First-principles data

Sc2ZrGa2 (No. 127)
functional: PET-OMAD-S (machine-learned potential)
enthalpy of formation: -0.5 eV/atom

RbNa2Bi (110) surface (No. 225), 8.5 Å thick film
functional: HSE06 hybrid DFT
remark: doubtful: the gap is so narrow that the bands may be crossed or inverted
computed band gap: 0.1 eV

CaTl3 (No. 221)
functional: DFT (PBEsol)
mean atomic volume: 27 Å³ per atom
measured: volume 27.54 Å³/atom (diffraction)

Ti2Ni (Fd-3m), Ga substituting for Ni, 1 in 8
functional: DFT (PBEsol)
ΔE_sub: 0.0 eV

KF (Pm-3m), S substituting for F, 1 in 16
functional: HLE17
M_tot per cell: 1 μ_B
largest on-site spin moment: 0.558 μ_B

Rh2Co3 (101) surface (No. 139), 10.3 Å thick film
functional: DFT (PBEsol)
computed band gap: 0.0 eV

CoCrP2 (010) surface (No. 11), 7.7 Å thick film
functional: DFT (PBEsol)
surface energy: 2.3 J/m²

RbK2NbO4 (100) surface (No. 121), 14.8 Å thick film
functional: HSE06 hybrid DFT
CBM depth below vacuum: 1.8 eV

WIr2Al8 (No. 71)
functional: HSE06 hybrid DFT
remark: doubtful: it includes the strain energy of another functional's geometry
enthalpy of formation: -0.6 eV/atom

IrPdGe2 (100) surface (No. 31), 7.3 Å thick film
functional: DFT (PBEsol)
vacuum work function: 4.7 eV

Fr2Se (Fm-3m)
functional: GAM
enthalpy of formation: -0.8 eV/atom

In3Ga2P5 (C2)
functional: PET-OMat-S+D3(BJ) (machine-learned potential)
lowest q = 0 optical phonon frequency ν_opt (minus sign if imaginary): 79.42 cm-1

Sr2AgZn (No. 6)
functional: PET-MAD-S 1.6 (machine-learned potential)
mean atomic volume: 31 Å³ per atom

AgPS (100) surface (No. 62), 5.9 Å thick film
functional: MS-B86bl
ionization energy: 4.5 eV

CsKTeCl4I2 (No. 119)
functional: RS-DDH
threshold energy for strong absorption (10 per micrometer): 3.739 eV
optical reflectivity at a wavelength of 589 nm: 12.55 %
index of refraction n for 589 nm light: 2.097
k at 589 nm: 0.000
index of refraction n for 193 nm light: 1.615
k at 193 nm: 1.052

RaAgPoF (100) surface (No. 129), 9.4 Å thick film
functional: r2SCAN meta-GGA
computed band gap: 0.9 eV

Ti6Sn2O (P-3m1), (0001) surface, 14.2 Å film
functional: r2SCAN meta-GGA
surface energy: 1.9 J/m²

VNi2Si3 (No. 115), bismuth dopant on a silicon site (site 1 of 3), Bi doping level: 8.33%
functional: r2SCAN meta-GGA
remark: doubtful
M_tot per cell: 5.001 μ_B
largest on-site spin moment: 1.170 μ_B

triclinic CuWO4 (P-1), (110) surface, 10.3 Å film
functional: DFT (PBEsol)
remark: not the ground state
largest on-site spin moment: 0.634 μ_B
D(E) averaged from about 0.2 eV below to about 0.2 eV above EF: 0.358 states/eV per atom
degree of spin polarisation around EF: -13.72 %

K2CoF6 (No. 225)
functional: r2SCAN meta-GGA
net magnetization: 0.6 μB per atom

Mg3ScNi4 (110) surface (No. 123), 10.9 Å thick film
functional: r2SCAN meta-GGA
D(E) averaged from about 0.2 eV below to about 0.2 eV above EF: 0.477 states/eV per atom

Sr4NiS6 (No. 167)
functional: optPBE-vdW
remark: doubtful: it includes the strain energy of another functional's geometry
enthalpy of formation: -1.7 eV/atom

ordered Hg0.25Zn0.75Te (No. 6), chlorine dopant on a tellurium site (site 1 of 4), 1 out of 16
functional: r2SCAN meta-GGA
lattice parameter along the a axis: 7.217 angstrom
cell parameter along the b axis: 4.407 angstrom
c-axis length: 7.721 angstrom
⟨dNN⟩ (dopant site, 4-fold coordination): 3.010 angstrom
atomic volume change ΔΩ/Ω0: 1.676 %

Pd4NiCuSn2 (No. 47), platinum dopant on a palladium site (site 1 of 3), Pt doping level: 12.5%
functional: PBEsol+DMFT
largest local d moment surviving at long times in the paramagnet: 0.065 μ_B
largest instantaneous d-electron local moment: 0.976 μ_B

SrGaAlSe4 (No. 125)
functional: DFT-LDA
remark: doubtful: it includes the strain energy of another functional's geometry
enthalpy of formation: -1.1 eV/atom

La2Pt4CuSi3 (C222), neutral Si vacancy (5-fold site), 40-atom cell, from the pure elements
functional: HSE06 hybrid DFT
remark: doubtful: it includes the strain energy of another functional's geometry
ΔEf: 2.4 eV

Co2PtNi2Al5 (P4mm), neutral Pt-on-Al antisite (next to 5 Al, 4 Ni and 4 Pt), 40-atom cell
functional: rev-vdW-DF2
D(E) averaged from about 0.4 eV below to about 0.4 eV above EF: 0.489 states/eV per atom

Ba3Al4 (010) surface (No. 71), 12.7 Å thick film
functional: DFT (PBEsol)
vacuum work function: 2.7 eV

GdHg (110) surface (No. 221), 7.8 Å thick film
functional: r2SCAN meta-GGA
vacuum work function: 3.5 eV

Rb2SnZn2Te4 (C2/m), (010) surface, 4.4 Å film
functional: HSE06 hybrid DFT
surface energy: 0.2 J/m²

ScRuCoP2 (No. 119)
functional: HSE06 hybrid DFT
computed band gap: 0.0 eV

MgZn3Se3Te (No. 156)
functional: PET-OMAD-S (machine-learned potential)
shear modulus (VRH average): 21.18 GPa
isotropic Young's modulus in the Voigt–Reuss–Hill (VRH) scheme: 56.18 GPa
C11: 84.39 GPa
C12: 42.17 GPa
C13: 33.23 GPa
C33: 98.98 GPa